Simulation summary

crystal, space group, case, expt., functional, remark, result
ScAl2N3, "I-4m2, #119", +1% uniaxial strain parallel to [001], -, BEEF-vdW, -, "strain energy 0.509 meV per atom; σ (uniaxial, tension positive) 1.435 GPa"
TaMoSi2, Pmm2, -, -, hybrid DFT (HSE06), doubtful: it includes the strain energy of another functional's geometry, ΔEf -0.27 eV atom⁻¹
W2IrRu, "P4/mmm, #123", -, -, PET-OMat-S (machine-learned potential), -, atomic volume 15.1 Å3/atom
Au2Sb, P63/mmc, -, -, DFT-PBEsol, -, ρph(300 K) in the ab plane 13.06 μΩ·cm; phonon-limited resistivity along the c axis at room temperature 19.01 μΩ·cm; λe-ph 0.539; 300 K electron mean free path 8.569 nm
Cu2SnSb, "P-6m2, #187", -, -, PET-OMat-S (machine-learned potential), -, highest Γ-point phonon frequency of the simulation cell 217.0 cm⁻¹
CdRh2, "Fd-3m, #227", -, -, DFT (r2SCAN), -, theoretical bandgap energy 0.00 eV
Cs4Li4PoTe3, I4mm, -, -, DFT-PBEsol, -, static εr 9.0
CaBi2ZrO6, "R3, #146", -, -, DFT-PBEsol, doubtful, harmonic average of the effective mass of holes over crystal directions 2.762 mₑ
Ti4WCo5, "P4/mmm, #123", -, -, SevenNet-0 (machine-learned potential), -, ΔEf -0.30 eV atom⁻¹
ordered In0.25Al0.75Sb, "Pmm2, #25", -, -, DFT-PBEsol, -, atomic volume 30.4 Å3/atom
fluorite-type SrCl2, "Fm-3m, #225", -, volume = 28.30 Å³/atom (diffraction), DFT-PBEsol, -, atomic volume 27.5 Å3/atom
Li4OBr2, I4/mmm, -, -, hybrid DFT (HSE06), -, lowest ω_opt(Γ) (< 0 if imaginary) 85.76 cm⁻¹
Rb2AuCuSe2, "C2/m, #12", -1% uniaxial strain parallel to [100], -, DFT-PBEsol, -, "strain energy 0.292 meV per atom; σ (uniaxial, tension positive) -0.282 GPa"
Rb2MnPbS4, I-42m, -, -, DFT (r2SCAN), not the ground state, theoretical bandgap energy 1.04 eV
Ni2HfGe2, "I4/mmm, #139", -, -, MACE-MPA-0 (machine-learned potential), -, atomic volume 14.7 Å3/atom
GeO2, I4/m, -, "GeO2 (rutile, P42/mnm): band gap = 4.68 eV", evGW0@PBEsol, -, theoretical bandgap energy 5.59 eV
Y2Ru2Zn, Immm, -, -, PET-MAD-S 1.6 (machine-learned potential), -, atomic volume 20.1 Å3/atom
Mn4Fe3Ni, Fmm2, -, -, MACE-MPA-0 (machine-learned potential), -, bulk modulus B0 193 GPa
Ca2ZnC3N6, "C2/m, #12", 16 GPa, -, N12, -, theoretical minimum direct energy gap 3.840 eV
rock-salt CdO, -, -, "highest zone-centre phonon = 262 cm⁻¹ (rocksalt, infrared measurements)", rev-vdW-DF2, without LO-TO splitting, highest Γ-point phonon frequency 250 cm⁻¹
CoAl4, "I4/m, #87", -, -, PBEsol+DMFT, -, largest local d moment surviving at long times in the paramagnet 0.166 μ_B; maximum instantaneous local moment of a d shell 1.386 μ_B; quasiparticle mass enhancement 1.220
BeZn3STe3, "R3m, #160", -, -, DFT-PBEsol, doubtful, static εr 10.7
CuAsS, P-3m1, -2.4% biaxial strain in the (10-10) plane, -, MACE-MPA-0 (machine-learned potential), without LO-TO splitting, highest Γ-point phonon frequency 323 cm⁻¹
BeCu2GeSe4, "I-42m, #121", -, -, HISS, -, theoretical bandgap energy 1.32 eV
LaRh2GaGe, I4mm, -, -, DFT (r2SCAN), -, a-axis length 4.244 angstrom; cell length c 10.43 angstrom; density 8.615 g/cm3; avg. NN distance rNN 2.622 angstrom
LaAuAs, "P63/mmc, #194", -, -, DFT-PBEsol, -, ΔEf -0.99 eV atom⁻¹
CdPbSe2, P4/mmm, -, -, hybrid DFT (HSE06), -, electronic density of states near the Fermi level (within about 0.2 eV) 0.111 states/eV per atom; Hill-averaged shear modulus GH 28.08 GPa; Hill Young's modulus EH 72.16 GPa; elastic stiffness coefficient c11 91.94 GPa; elastic stiffness coefficient c12 51.06 GPa; elastic stiffness coefficient c13 23.74 GPa
wurtzite CdTe, -, +0.75% (11-20) biaxial strain, -, DFT-PBEsol, -, lowest ω_opt(Γ) (< 0 if imaginary) 27.78 cm⁻¹
Ba2Pt2Zn, "Immm, #71", -, -, DFT (LDA), -, atomic volume 24.3 Å3/atom
gamma-GaSe, R3m, -1% uniaxial strain along [1-100], "unstrained GaSe (hexagonal, layered): density = 5.03 g/cm³; unstrained GaSe (γ, R3m): a = 3.755, c = 23.92 Å", HSE06+D3, -, cell length c 24.54 angstrom; density 4.970 g/cm3; avg. NN distance rNN 2.448 angstrom; minimum first-shell distance around Ga 2.448 angstrom; largest Ga–ligand distance in the first coordination shell 2.456 angstrom; mean lateral strain ε_lat 0.009 %
Ta2CrIr, "P4/mmm, #123", 8 GPa, -, DFT (r2SCAN), without LO-TO splitting, highest Γ-point phonon frequency 294 cm⁻¹
SrCuIn2Sn, "I4mm, #107", -, -, DFT-PBEsol, -, lowest ω_opt(Γ) (< 0 if imaginary) 55.52 cm⁻¹; ρph(300 K) in the ab plane 10.54 μΩ·cm; phonon-limited resistivity along the c axis at room temperature 34.57 μΩ·cm; λe-ph 0.271; 300 K electron mean free path 15.79 nm